Computed values

formula; symmetry; case; functional; result; experimental value
B₂CMo₃; Amm2; -; PET-OMAD-S (machine-learned potential); "arithmetic mean of the Voigt and Reuss shear moduli 127.1 GPa; Young's modulus E in the Hill approximation 331.2 GPa; VRH Poisson's ratio 0.303; isotropic aggregate V_P 7.380 km/s; polycrystalline transverse sound velocity 3.923 km/s; Debye temperature derived from elastic moduli 590.9 K"; -
O₆RuSr₂Zr; P4/mmm; -; MACE-MPA-0 (machine-learned potential); "arithmetic mean of the Voigt and Reuss shear moduli 74.10 GPa; Young's modulus E in the Hill approximation 191.9 GPa; elastic stiffness constant C11 279.4 GPa; elastic stiffness constant C12 92.02 GPa; elastic stiffness constant C13 90.89 GPa; elastic stiffness constant C33 299.1 GPa"; -
CoNiSn₈; C222; -; SevenNet-l3i5 (machine-learned potential); "arithmetic mean of the Voigt and Reuss shear moduli 12.55 GPa; Young's modulus E in the Hill approximation 35.17 GPa; VRH Poisson's ratio 0.401; isotropic aggregate V_P 3.133 km/s; polycrystalline transverse sound velocity 1.276 km/s; Debye temperature derived from elastic moduli 151.2 K"; -
Pt2Al; P63/mmc; -; SevenNet-l3i5 (machine-learned potential); "arithmetic mean of the Voigt and Reuss shear moduli 27.12 GPa; Young's modulus E in the Hill approximation 77.82 GPa; VRH Poisson's ratio 0.435; isotropic aggregate V_P 3.910 km/s; polycrystalline transverse sound velocity 1.330 km/s; Debye temperature derived from elastic moduli 182.4 K"; -
AlO₆Sc₂Y; P-6m2; -; SevenNet-l3i5 (machine-learned potential); "arithmetic mean of the Voigt and Reuss shear moduli 49.22 GPa; Young's modulus E in the Hill approximation 134.0 GPa; elastic stiffness constant C11 237.3 GPa; elastic stiffness constant C12 179.4 GPa; elastic stiffness constant C13 101.0 GPa; elastic stiffness constant C33 225.5 GPa"; -
HfPt₃Si₄; Pm; -; PET-OMAD-S (machine-learned potential); "arithmetic mean of the Voigt and Reuss shear moduli 46.72 GPa; Young's modulus E in the Hill approximation 128.1 GPa; VRH Poisson's ratio 0.371; isotropic aggregate V_P 4.431 km/s; polycrystalline transverse sound velocity 2.009 km/s; Debye temperature derived from elastic moduli 269.3 K"; -
AlAs₃In₂; P3m1; fixed In₂AlSb₃ cell; SevenNet-l3i5+D3(BJ) (machine-learned potential); "arithmetic mean of the Voigt and Reuss shear moduli 21.38 GPa; Young's modulus E in the Hill approximation 46.99 GPa; elastic stiffness constant C11 50.51 GPa; elastic stiffness constant C12 5.76 GPa; elastic stiffness constant C13 3.05 GPa; elastic stiffness constant C33 50.96 GPa"; -
ClPb₂Sb; P3m1; -; PET-MAD-S 1.6 (machine-learned potential); "arithmetic mean of the Voigt and Reuss shear moduli 3.34 GPa; Young's modulus E in the Hill approximation 9.60 GPa; elastic stiffness constant C11 34.60 GPa; elastic stiffness constant C12 19.34 GPa; elastic stiffness constant C13 20.61 GPa; elastic stiffness constant C33 44.86 GPa"; -
ordered Zr₀.₇₅Ti₀.₂₅SSe; P3m1; -; PET-MAD-S 1.6+D3(BJ) (machine-learned potential); "arithmetic mean of the Voigt and Reuss shear moduli 23.79 GPa; Young's modulus E in the Hill approximation 58.51 GPa; elastic stiffness constant C11 122.4 GPa; elastic stiffness constant C12 22.13 GPa; elastic stiffness constant C13 10.91 GPa; elastic stiffness constant C33 40.23 GPa"; -
InGa3Al2N6; Cm; -; MACE-MPA-0 (machine-learned potential); "arithmetic mean of the Voigt and Reuss shear moduli 95.58 GPa; Young's modulus E in the Hill approximation 239.6 GPa; VRH Poisson's ratio 0.254; estimated Vickers hardness (empirical correlation) 14.43 GPa; isotropic aggregate V_P 7.363 km/s; polycrystalline transverse sound velocity 4.231 km/s"; -
zinc-blende AsGa; -; -; PET-OMAD-S (machine-learned potential); "arithmetic mean of the Voigt and Reuss shear moduli 37.44 GPa; Young's modulus E in the Hill approximation 93.90 GPa; elastic stiffness constant C11 96.98 GPa; elastic stiffness constant C12 46.94 GPa; elastic stiffness constant C44 49.05 GPa; VRH Poisson's ratio 0.254"; shear modulus 47 GPa (polycrystal, 298 K), Young's modulus 116 GPa, C11 118.8 GPa (single crystal, 298 K, adiabatic), C12 53.8 GPa (cubic, single crystal), C44 59 GPa (zincblende), Poisson's ratio 0.24
ordered Cs₀.₅Na₀.₅Cl; Cmcm; -; PET-MAD-S 1.6 (machine-learned potential); "arithmetic mean of the Voigt and Reuss shear moduli 10.09 GPa; Young's modulus E in the Hill approximation 25.90 GPa; VRH Poisson's ratio 0.283; isotropic aggregate V_P 3.298 km/s; polycrystalline transverse sound velocity 1.814 km/s; Debye temperature derived from elastic moduli 192.3 K"; -
O₃SnZn; C2/m; -; SevenNet-l3i5 (machine-learned potential); "arithmetic mean of the Voigt and Reuss shear moduli 30.65 GPa; Young's modulus E in the Hill approximation 80.57 GPa; VRH Poisson's ratio 0.314; isotropic aggregate V_P 4.579 km/s; polycrystalline transverse sound velocity 2.384 km/s; Debye temperature derived from elastic moduli 327.3 K"; -
CoGePtSi; P2₁; -; PET-OMat-S (machine-learned potential); "arithmetic mean of the Voigt and Reuss shear moduli 47.35 GPa; Young's modulus E in the Hill approximation 129.1 GPa; VRH Poisson's ratio 0.363; isotropic aggregate V_P 4.539 km/s; polycrystalline transverse sound velocity 2.106 km/s; Debye temperature derived from elastic moduli 294.4 K"; -
Ta4PBr; P4mm; -; MACE-MPA-0 (machine-learned potential); "arithmetic mean of the Voigt and Reuss shear moduli 33.64 GPa; Young's modulus E in the Hill approximation 84.78 GPa; elastic stiffness constant C11 173.1 GPa; elastic stiffness constant C12 52.69 GPa; elastic stiffness constant C13 31.39 GPa; elastic stiffness constant C33 52.01 GPa"; -
L12 FeNi₃; Pm-3m; -; CHGNet 0.3.0 (machine-learned potential); "arithmetic mean of the Voigt and Reuss shear moduli 39.93 GPa; Young's modulus E in the Hill approximation 107.7 GPa; elastic stiffness constant C11 147.7 GPa; elastic stiffness constant C12 104.1 GPa; elastic stiffness constant C44 59.76 GPa; VRH Poisson's ratio 0.349"; C11 250.8 GPa (rectangular parallelepiped resonance), C12 148 GPa (298 K), C44 124 GPa (298 K)